Relaxed structures from a DFT study of GaN (P63mc) with In on 6.25% of the Ga sites (2.7×10²¹ cm⁻³); periodic array of neutral dopants, at the undoped r2SCAN lattice

They can include metastable forms, forms that only their symmetry keeps from distorting, and reference structures, such as a clean host or a free molecule. Many lattices were held, and may come from another functional.

A doped cell (Ga15InN16), relaxed in r2SCAN on the undoped crystal's lattice:
{"group": "P3m1", "cell": {"a": 6.368, "c": 10.369}, "sites": [["Ga", "1a", 0, 0, 0.2512], ["Ga", "1a", 0, 0, 0.7496], ["Ga", "1b", "1/3", "2/3", 0.0001], ["Ga", "3d", 0.3317, 0.1658, 0.9998], ["Ga", "3d", 0.3351, 0.1676, 0.5008], ["Ga", "3d", 0.5015, 0.0029, 0.7532], ["Ga", "3d", 0.5017, 0.0033, 0.2461], ["In", "1b", "1/3", "2/3", 0.4981], ["N", "1a", 0, 0, 0.0634], ["N", "1a", 0, 0, 0.5609], ["N", "1b", "1/3", "2/3", 0.2954], ["N", "1b", "1/3", "2/3", 0.8113], ["N", "3d", 0.331, 0.1655, 0.8132], ["N", "3d", 0.3342, 0.1671, 0.3119], ["N", "3d", 0.5008, 0.0017, 0.0591], ["N", "3d", 0.5097, 0.0194, 0.5675]]}
